Task: estimate the HSE06 hybrid DFT result for Sc2InBN4 in Pm.
Answer: theoretical band gap 2.04 eV

Task: estimate the B1WC result for PbHg2ZnSe4 in Pm.
Answer: theoretical band gap 1.02 eV

Q: What does HSE06 hybrid DFT give for Ga3B2NAs4 in R3m?
A: The theoretical band gap is 0.00 eV.

Task: estimate the DFT-LDA result for Sr2Al3Zn in R-3m.
Answer: theoretical band gap 0.00 eV

Task: estimate the DFT (PBEsol) result for sodium yttrium sulfide in I41/amd.
Answer: theoretical band gap 1.93 eV
In experiments on NaYS2 (R-3m), the band gap is 4.01 eV (doped, band edge in photoluminescence excitation).

Q: What does HSE06 hybrid DFT give for Li2GaRhO4 in P2/m (on the lattice of Li2InRhO4)?
A: The theoretical band gap is 3.37 eV.

Q: What does HLE17 give for In4AlAs5 in I-4m2?
A: The theoretical band gap is 0.23 eV.

Q: What does r2SCANh give for BaMg3O4 in Pm-3m?
A: The theoretical band gap is 1.58 eV.

Q: What does HSE12 give for TiWZn4 in F-43m?
A: The theoretical band gap is 0.00 eV.

Q: What does HSE06 hybrid DFT give for FrRb2TaO4 in I-42m?
A: The theoretical band gap is 4.83 eV.

Q: What does DD-PBE0 give for Ag2TlBiCl6 in R3 (+3% biaxial strain in the (0001) plane, other dimensions held)?
A: The theoretical band gap is 4.98 eV.

Q: What does DFT (PBEsol) give for CsRbPdS2 in Imm2?
A: The theoretical band gap is 1.02 eV.